First-principles data

tetragonal Mg2Ag2AsP [No. 129], 2 + 2 superlattice; PET-OMAD-S (machine-learned potential); C44 27.52 GPa; Poisson's ratio (Voigt–Reuss–Hill average) 0.323; aggregate compressional wave velocity V_P 4.537 km/s; polycrystalline transverse sound velocity 2.322 km/s; θ_D from elastic constants 295.8 K
orthorhombic TiNb2Mo3 [No. 65]; LDA; DOS near E_F (about ±0.4 eV) 1.059 states/eV per atom
hexagonal AgCu3Au3In [No. 187], 1 + 1 superlattice; r2SCAN+D3(BJ) (remark: doubtful: it includes the strain energy of another functional's geometry); formation energy from the elements 0.00 eV atom⁻¹
tetragonal Mn4Al2InGa [No. 123], 1 + 1 superlattice; r2SCAN; calculated energy gap 0.00 eV
cubic zirconium disulfide [No. 225]; MS-PBEl; median energy of optical transitions 3.550 eV
tetragonal NbMo2Al [No. 123]; r2SCAN; DOS near E_F (about ±0.4 eV) 0.864 states/eV per atom
trigonal Cs3RbK2BiAs [No. 156], 2 + 2 superlattice; HSE06; formation energy from the elements -0.37 eV atom⁻¹
orthorhombic nickel monoboride [No. 63]; LDA; formation energy from the elements -0.31 eV atom⁻¹ [lab value: formation enthalpy = -46 kJ/mol (quoted from thermochemical reference data)]
orthorhombic La4Pd4CuAg [No. 51], 2 + 2 superlattice; r2SCAN; DOS near E_F (about ±0.4 eV) 0.690 states/eV per atom
cubic tin disulfide [No. 227]; PET-OMat-S (machine-learned potential); V/N 24.2 Å3/atom
monoclinic In2GaAlSb4 [No. 8]; LAK; direction-averaged hole mass m_h (harmonic mean) 0.096 m₀
D019 MoIr3; r2SCAN; DOS near E_F (about ±0.4 eV) 0.617 states/eV per atom
rhombohedral CsKRbAu3As2 [No. 166], 2 + 2 superlattice; r2SCAN; CBM effective mass 0.30 m₀
VWC2 [Imm2]; PET-OMat-S (machine-learned potential); V/N 9.9 Å3/atom
orthorhombic Fe3Pt [No. 59]; PBEsol (remark: doubtful); magnetic moment 0.46 Bohr magnetons per atom [lab value: Fe3Pt (Cu3Au (L1_2) type, ordered, Pm-3m): saturation moment per atom = 2.2 μB (extrapolated to 0 K, magnetization)]
hexagonal Hf2Zr2C2SeS [No. 187], 1 + 1 superlattice; HSE06; formation energy from the elements -1.44 eV atom⁻¹
tetragonal TiW2Mn [No. 129]; vdW-DF2 (remark: doubtful: it includes the strain energy of another functional's geometry); formation energy from the elements -0.05 eV atom⁻¹
hexagonal aluminum antimonide [No. 194]; OFR2; formation energy from the elements 0.00 eV atom⁻¹ [lab value: AlSb (F-43m): formation enthalpy = -50.2 kJ/mol]
Hf4ZrTiN2 [Cmmm], 1 + 1 superlattice; PBEsol; DOS near E_F (about ±0.4 eV) 0.597 states/eV per atom
GaTeSiAs, freestanding sheet, two layers, parallel, Te over Te; GLLB-SC; calculated lowest direct band-gap energy E_dir 1.596 eV
cubic NbFeCo4 [No. 216]; PET-OMat-S (machine-learned potential); Hill-averaged shear modulus G_H 64.86 GPa; polycrystalline Young's modulus (Hill) 172.8 GPa; C11 246.2 GPa; C12 133.4 GPa; C44 71.22 GPa; Poisson's ratio (Voigt–Reuss–Hill average) 0.332
rhombohedral ZrTaC2 [No. 166], 1 + 1 superlattice; rev-vdW-DF2; V/N 11.9 Å3/atom
CaPd2Al [Pmmn]; r2SCAN; formation energy from the elements -0.79 eV atom⁻¹
tetragonal Nb2Cu [No. 140]; r2SCAN; V/N 16.0 Å3/atom